Calculated properties

DFT-r2SCAN predicts that ordered Rh<sub>4</sub>Ni<sub>3</sub>Sn<sub>0.5</sub>Ge<sub>0.5</sub> (Cmmm) has a calculated band gap of 0.0 eV. optPBE-vdW gives Nb3W2Mo2 (R-3m) a calculated band gap of 0.0 eV. HSE03 predicts that ZnBeTe<sub>2</sub> (Pmc2<sub>1</sub>) has a calculated band gap of 2.2 eV. DFT-HSE06 predicts that Mo<sub>6</sub>Ta<sub>5</sub>Zr (Immm) has a calculated band gap of 0.0 eV. r2SCAN+rVV10 predicts that the (001) surface of Ta2RuSi2 (C2/m) (7.9 Å film) has a calculated band gap of 0.0 eV. MS1 predicts that a (100)-oriented surface of NiTiBaAs<sub>2</sub> (I-4m2) (t<sub>film</sub> = 12.0 Å) has a calculated band gap of 0.0 eV. DD-r2SCANH gives PbCd3Se2S2 (Cm) a calculated band gap of 2.5 eV. BEEF-vdW gives Ag<sub>4</sub>Pd<sub>4</sub>Mg (I4/mmm) a calculated band gap of 0.0 eV. r2SCAN+rVV10 gives a (010)-oriented surface of TiNi (Pnma) (t<sub>film</sub> = 8.1 Å) a calculated band gap of 0.0 eV. Measurements on bulk TiNi (phase not stated) find a band gap of 0 eV (metallic, no gap). DFT (LDA) gives Sn<sub>3</sub>InNi<sub>2</sub> (P4<sub>2</sub>/mcm) a calculated band gap of 0.0 eV. DFT-r2SCAN gives PtSrBaO<sub>3</sub> (C2/m) a calculated band gap of 0.9 eV. HSE06+D3(BJ) predicts that Sn<sub>2</sub>VS<sub>2</sub>Se<sub>4</sub> (Cm) has a calculated band gap of 0.0 eV. BEEF-vdW gives a (110) film of Cu<sub>2</sub>La (approx. thickness 13 Å, Ge instead of the outermost Cu) a calculated band gap of 0.0 eV. r2SCAN+SOC gives the (010) surface of Rh5Sn (Cmmm) (17.4 Å film) a calculated band gap of 0.0 eV. DFT-r2SCAN predicts that Ti<sub>3</sub>KO<sub>6</sub> (P2<sub>1</sub>/m) has a calculated band gap of 0.0 eV. DFT-r2SCAN predicts that the (010) surface of Cs2BaI4 (C2/m) (10.1 Å film) has a calculated band gap of 4.1 eV. DFT-HSE06 predicts that a (10-10)-oriented surface of Zn<sub>5</sub>MgSe<sub>4</sub>Te<sub>2</sub> (P31m) (t<sub>film</sub> = 18.5 Å) has a calculated band gap of 2.6 eV. DFT-PBEsol gives Al<sub>3</sub>Zn<sub>3</sub>Hf (R-3m) a calculated band gap of 0.0 eV. DFT-PBEsol predicts that PdIrNb<sub>2</sub>Si<sub>2</sub> (Pmc2<sub>1</sub>) has a calculated band gap of 0.0 eV. HSE12 gives alpha-AlCuBr<sub>4</sub> a calculated band gap of 4.4 eV. Measurements on it find an optical gap of 4.39 eV (powder, diffuse reflectance onset). HISS+SOC gives the (10-10) surface of AuIn (P63/mmc) (11.2 Å film) a calculated band gap of 0.0 eV. When bulk AuIn (phase not stated) is measured, the band gap is 0 eV (a metal, no gap). PBEsol+DMFT predicts that a (111)-oriented surface of Co<sub>3</sub>Cr (Pm-3m) (t<sub>film</sub> = 8.0 Å) has a calculated band gap of 0.0 eV. DFT (LDA) predicts that ordered InP<sub>0.2</sub>As<sub>0.8</sub> (Imm2) has a calculated band gap of 0.0 eV. DFT-HSE06 gives a (101)-oriented surface of W<sub>3</sub>B<sub>2</sub> (P4/mbm) (t<sub>film</sub> = 5.6 Å) a calculated band gap of 0.0 eV.